GaIn2PAs2 (space group Imm2); hybrid DFT (HSE06); calculated band gap: 0.8 eV
LiNbO3-type ZnGeO3, uniaxially strained by -2% along [11-20]; PBEsol+U; calculated band gap: 2.1 eV
Pd2KP2 (space group I4/mmm); hybrid DFT (HSE06); calculated band gap: 0.0 eV
Heusler Co2MnGe, at a pressure of 2.5 GPa; hybrid DFT (HSE06); calculated band gap: 0.0 eV; vs lab value: Co2MnGe (L21 Heusler, Fm-3m) at ambient pressure: band gap = 0 eV (metallic, no gap)
Mg3Ir2Fe (space group P4/mmm); hybrid DFT (HSE06) (remark: not the ground state); calculated band gap: 0.0 eV
paramontroseite VO2 (space group Pnma), -2% biaxial strain in the (001) plane; DFT (r2SCAN); calculated band gap: 0.0 eV; vs lab value: unstrained VO2 (P21/c): band gap = 0.6 eV (298 K)
ZnZr2Si (space group P4/mmm); hybrid DFT (HSE06); calculated band gap: 0.0 eV
Al2In2AsP3 (space group P3m1); LC-ωPBE; calculated band gap: 6.1 eV
Ti4CuGaC2 (space group P-6m2); HSE12; calculated band gap: 0.0 eV
ordered In0.5Al0.5N (space group R-3m); DSH; calculated band gap: 3.1 eV; vs lab value: In0.5Al0.5N (alloy, wurtzite, P63mc): optical gap = 2.56 eV (film, sputtered on sapphire, degenerate n-type 10^20-10^21 cm-3, Burstein-Moss shifted)
Ga4Li5 (space group P-3m1); LDA (VWN); calculated band gap: 0.0 eV
Cd2SiO4 (space group Fddd); hybrid DFT (HSE06); calculated band gap: 3.2 eV
ordered Sn0.8Ge0.2 (space group I4/m); DFT (r2SCAN); calculated band gap: 0.0 eV
Ni7Ir (space group Fm-3m); DFT (PBEsol); calculated band gap: 0.0 eV
Bi2GeO5 (space group Cmc2_1); LC-ωPBE; calculated band gap: 8.7 eV; vs lab value: Bi2GeO5 (orthorhombic, Cmc21): optical gap = 3.35 eV (powder, nanostructure, from absorption edge near 370 nm, nanosheet microflowers, UV-vis diffuse reflectance)
Ti2Cu2InGa (space group P-6m2), on the lattice of Ti2Pd2InGa; DFT (PBEsol); calculated band gap: 0.0 eV